Calculated properties

## In3GaTe2S2 in F222, under 3 GPa
DFT-PBEsol results
remark: doubtful: the k-mesh, or the interpolation on it, may be too coarse
volume: 24.3 Å³ per atom

## IrCo2 in P-3m1, +1.6% (0001) biaxial strain
MACE-MPA-0 (machine-learned potential) results
volume: 12.7 Å³ per atom

## Ta2Mo4C3 in C2/m, C2/m order with 50% unlike pairs
DFT-r2SCAN results
volume: 13.0 Å³ per atom

## MgAu2Zn6 in C2/m
SevenNet-0 (machine-learned potential) results
volume: 16.7 Å³ per atom

## Fe7Co2 in P-3m1
EAM (force field) results
volume: 11.6 Å³ per atom

## Cd2OSe in P4/nmm
SevenNet-0 (machine-learned potential) results
volume: 19.2 Å³ per atom

## Mg8Cu5AuGe2 in C2/m, under 8 GPa
DFT-r2SCAN results
volume: 14.8 Å³ per atom

## Ti2WCo6Ni3 in R3m
DFT-r2SCAN results
volume: 11.2 Å³ per atom

## NiVO4 in P2/c
DFT-r2SCAN results
volume: 9.3 Å³ per atom

## Zr5SSe9 in P3m1, -1% (0001) biaxial strain
PET-OMat-S+D3(BJ) (machine-learned potential) results
volume: 23.8 Å³ per atom

## inverse Heusler Fe2CoSi in F-43m, +3% (001) biaxial strain
PET-OMat-S (machine-learned potential) results
volume: 11.3 Å³ per atom

## Ga4AlP2As3 in Imm2
GFN1-xTB (tight binding) results
volume: 23.0 Å³ per atom

## Cs2ScBr5 in P4/mmm
DFT-r2SCAN results
volume: 40.9 Å³ per atom

## BaTiS4 in C2/c
DFT-PBEsol results
volume: 26.7 Å³ per atom

## C5H7N11O6 in P-1, under 3 GPa
PET-OMAD-S+D3(BJ) (machine-learned potential) results
volume: 8.5 Å³ per atom
experimental value: C5H7N11O6 (P-1) at ambient pressure: volume 9.97 Å³/atom (150 K, diffraction)

## MgCd2Hg2Se5 in I-4m2, +1.6% (001) biaxial strain
DFT-HSE06 results
volume: 28.9 Å³ per atom